Calculated properties

| crystal | symmetry | case | experiment | method | remark | result |
|---|---|---|---|---|---|---|
| tetragonal vanadium tantalum niobium carbide VTa2NbC4 | P4/mmm | - | - | HSEsol | - | mean density of states in a window of roughly ±0.2 eV centred on EF 0.338 states/eV per atom |
| TiSe | P63/mmc | +1% uniaxial strain along [0001], other dimensions held | - | PBEsol+D3(BJ) | - | lowest ω_opt(Γ) (< 0 if imaginary) 181.3 cm⁻¹ |
| orthorhombic Al4P3As | Amm2 | ε_biax = -1.5% in the (010) plane | - | r²SCAN+D3(BJ) | - | computed smallest direct gap 1.580 eV |
| B2 ScRh | Pm-3m | - | volume = 16.45 Å³/atom (diffraction) | DFT (PBEsol) | - | mean atomic volume 16.2 A^3/atom |
| α-MgCl2 | R-3m | - | band gap = 9.2 eV | PBEsol+D3(BJ) | - | computed band gap 5.48 eV |
| rhombohedral indium gallium nitride In3Ga2N5 | R3m | - | - | r²SCAN+SOC | - | computed band gap 0.28 eV |
| trigonal strontium magnesium hydride SrMg2H6 | P-31m | - | - | DFT (PBEsol) | doubtful | harmonic average of the effective mass of holes over crystal directions 0.854 m_e |
| rhombohedral Ga5Al2NAs6 | R3m | - | - | PET-OMAD-S+D3(BJ) (machine-learned potential) | - | shear modulus (VRH average) 33.32 GPa; VRH Young's modulus 87.37 GPa; elastic stiffness constant C11 121.1 GPa; elastic stiffness constant C12 61.25 GPa; elastic stiffness constant C13 42.66 GPa; elastic stiffness constant C33 159.1 GPa |
| orthorhombic Ca-Pd compound Ca3Pd2 | Immm | - | - | AM05 | - | mean atomic volume 24.9 A^3/atom |
| cubic Ag-Cu-Sn compound AgCu4Sn | F-43m | - | - | PET-MAD-S 1.6 (machine-learned potential) | - | aggregate compressional wave velocity VP 4.230 km s⁻¹; polycrystalline transverse sound velocity 2.086 km s⁻¹; elastic-constant Debye temperature TD 287.9 K |
| triclinic SbAs3O4F4 | P1 | - | - | rVV10 | - | mean atomic volume 16.8 A^3/atom |
| trigonal potassium sodium copper selenide KNaCu2Se2 | P-3m1 | -3% biaxial strain in (0001), no Poisson relaxation | - | DFT (PBEsol) | - | lowest ω_opt(Γ) (< 0 if imaginary) 53.45 cm⁻¹ |
| monoclinic titanium aluminum tantalum carbide TiAlTa2C4 | P2/m | - | - | PET-MAD-S 1.6 (machine-learned potential) | - | lowest ω_opt(Γ) (< 0 if imaginary) 106.8 cm⁻¹ |
| monoclinic Ga6P3SbAs2 | Cm | - | - | MACE-MPA-0 (machine-learned potential) | - | lowest ω_opt(Γ) (< 0 if imaginary) 54.59 cm⁻¹ |
| rhombohedral mercury indium selenide HgIn2Se2 | R-3m | - | - | MS2 | doubtful: it includes the strain energy of another functional's geometry | E_f -0.33 eV per atom |
| trigonal rubidium tellurite (Rb2TeO3) | P321 | - | - | r2SCAN meta-GGA | without LO-TO splitting | highest Γ-point phonon frequency 769 cm⁻¹ |
| chalcopyrite silver gallium selenide | - | uniaxial [110] strain of +0.8% | unstrained AgGaSe2 (I-42d): band gap = 1.83 eV (direct) | DD-r²SCANH | - | computed smallest direct gap 1.554 eV |
| NiAs-type niobium monosulfide | P6_3/mmc | ε_biax = +1.5% in the (10-10) plane | unstrained NbS (P63/mmc): volume = 15.42 Å³/atom (diffraction) | DFT-LDA | - | mean atomic volume 15.3 A^3/atom |
| monoclinic InSbSeTe2 | C2/m | - | - | r²SCAN+D3(BJ) | without LO-TO splitting | highest Γ-point phonon frequency 186 cm⁻¹ |
| monoclinic lead tin mercury selenide Pb2Sn2HgSe5 | Cm | - | - | DFT (PBEsol) | doubtful: the gap is so narrow that the bands may be inverted | electron band mass 0.17 m_e |
| Au2GaAlO4 | Pnnm | - | - | r2SCAN meta-GGA | doubtful: two programs disagree under PBEsol | harmonic average of the effective mass of holes over crystal directions 0.893 m_e |
| rhombohedral zinc scandium indium oxide Zn2Sc3InO8 | R-3m | - | - | DFT (PBEsol) | - | E_f -2.61 eV per atom |
| cubic Sr-Pt-Ag compound SrPt4Ag | F-43m | - | - | PET-MAD-S 1.6 (machine-learned potential) | - | shear modulus (VRH average) 63.66 GPa; VRH Young's modulus 166.1 GPa; elastic stiffness constant C11 209.8 GPa; elastic stiffness constant C12 107.8 GPa; elastic stiffness constant C44 73.84 GPa; Voigt-Reuss-Hill Poisson ratio ν_VRH 0.305 |
| monoclinic Na2ZnSnSe2S2 | C2 | - | - | DFT (PBEsol) | - | compression modulus 28 GPa |
| tetragonal Cs5AuO2Se | P4/mmm | - | - | DD-r²SCANH | - | computed band gap 3.45 eV |
| Cd4ZnSe5 | R-3m | - | - | OFR2 | - | mean density of states in a window of roughly ±0.2 eV centred on EF 0.297 states/eV per atom |
| tetragonal copper mercury lead selenide Cu2HgPbSe4 | I-42m | - | - | BLYP | doubtful: it includes the strain energy of another functional's geometry | E_f -0.19 eV per atom |
| Ga2Al2P3N | R3m | - | - | SCAN | doubtful: it includes the strain energy of another functional's geometry | E_f -0.53 eV per atom |
| rhombohedral In3Ga2N4As | R3m | uniaxial [0001] strain of +2.25% | - | DFT (PBEsol) | - | mean atomic volume 16.1 A^3/atom |
| GaAl4P2As3 | Imm2 | - | - | r2SCAN meta-GGA | - | harmonic average of the effective mass of holes over crystal directions 0.306 m_e |
| SC16 gallium arsenide | - | - | GaAs (phase not stated): band gap = 1.42 eV (298 K, direct, intrinsic) | M06-SX | - | computed band gap 0.17 eV |
| cubic cesium potassium iridium hydride Cs2KIrH6 | Fm-3m | - | - | DFT (PBEsol) | - | mean atomic volume 16.7 A^3/atom |